Simulation summary

Formula; Space group; Case; measured; Theory; Remark; Result
SrFePbBi; I4/mmm; -; -; DFT-PBEsol; not the ground state; "density 8.566 g/cm³; mean distance to the nearest neighbour 2.967 Å; lattice constant a 4.432 Å; lattice constant c 22.09 Å; mean distance from the Fe site to its 4 nearest neighbours 2.695 Å"
ZrMnAl; Amm2; -; -; DFT-PBE; -; formation energy -0.4 eV per atom
ordered Hf0.75Zr0.25O2; Pmm2; +0.75% isotropic strain within the (100) plane; -; DFT-PBEsol; doubtful: the result may have an error that comes from the set-up or the analysis; electron effective mass 0.96 electron masses
FeCoB2; Pmn21; +1.5% biaxial strain in the (010) plane; -; DFT-PBEsol; -; "lattice constant a 3.030 Å; lattice constant b 5.125 Å; lattice constant c 3.983 Å; density 7.323 g/cm³; mean distance to the nearest neighbour 1.962 Å; shortest distance from Co to its first shell of neighbours 2.076 Å"
Sr2PbZrO6; Fm-3m; -; -; DFT-PBEsol; -; volume 15 Å³ per atom
ordered Hg0.25Zn0.75Se0.5Te0.5; Pmm2; [100] axis strained uniaxially by +1.5%; -; DFT-r2SCAN; -; volume 27 Å³ per atom
ordered MoS0.5Se1.5; P-6m2; -; -; DFT-PBE; -; theoretical smallest direct gap 0.876 eV
ordered Ge0.25Si0.75; P2/m; -; -; DFT-r2SCAN; -; "lattice constant a 6.723 Å; lattice constant b 3.890 Å; lattice constant c 6.725 Å; density 3.141 g/cm³; mean distance to the nearest neighbour 2.364 Å; β of the conventional cell 109.4 °"
GdGaO3 (gadolinium orthogallate); R3c; -; -; DFT-PBE; -; "lattice constant a 5.502 Å; lattice constant c 13.47 Å; density 7.761 g/cm³; mean distance to the nearest neighbour 2.035 Å"
In4O4SeS; P-6m2; +1% isotropic strain within the (0001) plane; -; AM05; -; volume 16 Å³ per atom
CoNiGeSi; P21; [100] axis strained uniaxially by +1.2%; -; DFT-PBE; -; "longest distance from Co to its first shell of neighbours 2.877 Å; mean transverse strain -0.404 %"
orthorhombic indium monosulfide; -; +1.5% shear, axes [100] and [001]; -; DFT-PBEsol; -; "energy relative to the unstrained cell 0.333 meV/atom; shear stress 0.311 GPa"
3R-MoSe2; R3m; +1.5% biaxial strain in the (0001) plane, other dimensions held; MoSe2 (3-layer polytype, R3m): optical gap 1.51 eV (nanostructure, 2 layers, photoluminescence); DFT (LDA); -; theoretical band gap 0.7 eV
ScNbO4 (scandium niobate); P-4m2; -; -; DFT-PBEsol; -; hole mass (harmonic mean over directions) 1.272 m_e
HfVSn2S8; C2/m; -; -; DFT-PBEsol; -; mean distance from the Hf site to its 6 nearest neighbours 2.533 Å
ordered Hf0.5Zr0.25Ti0.25O2; Pmm2; under an applied pressure of 4.5 GPa; -; PBE+U; doubtful; electron effective mass 2.67 electron masses